r2SCAN run on LiCrSe2 (R3m) finished: lowest optical phonon at the zone centre (negative if imaginary) = 126.8 cm⁻¹
r2SCAN+rVV10 run on YPb2BiO6 (C2/m) finished: electron effective mass = 0.52 electron masses
r2SCAN run on cubic Sn3C5 (P-43m) (remark: without LO-TO splitting) finished: highest zone-center phonon = 672 cm⁻¹
DD-r2SCANH+SOC run on rhombohedral ordered K0.2Na0.8I (R-3m) finished: calculated smallest direct gap = 5.809 eV
DSH run on Pb2SSe (I41/amd) finished: calculated band gap = 0.57 eV; vs lab value: PbS0.5Se0.5 (alloy, Fm-3m): band gap = 0.33 eV (300 K)
MACE-MPA-0+D3(BJ) (machine-learned potential) run on fergusonite LuNbO4 (C2/c), uniaxially strained by +0.8% along [100] finished: volume = 11.9 Å³ per atom
B3PW91 run on half-Heusler HfRhBi finished: calculated smallest direct gap = 1.127 eV
HSE06 run on cubic ordered Al0.5Ga0.5Co (Fm-3m) finished: volume = 11.3 Å³ per atom
PBEsol+D3(BJ) run on RbCl2 (I4/mmm) finished: lowest optical phonon at the zone centre (negative if imaginary) = 23.97 cm⁻¹
PBEsol run on cubic Y6Al2C (Fm-3m) finished: density of states within about 0.2 eV of the Fermi level = 0.656 states/eV per atom, shear modulus (Hill average) = 45.39 GPa, Young's modulus (Hill average) = 109.8 GPa, elastic constant C11 = 116.0 GPa, elastic constant C12 = 36.33 GPa, elastic constant C44 = 49.52 GPa
TPSS run on monoclinic Cu2HgGeTeS2Se (Cm) (remark: doubtful: it includes the strain energy of another functional's geometry) finished: energy of mixing from Cu2HgGeS3Se and Cu2HgGeTe3Se in the Cm structure = 20.82 meV/atom
HSE06 run on tetragonal BaScF5 (P4/mmm) finished: calculated smallest direct gap = 7.622 eV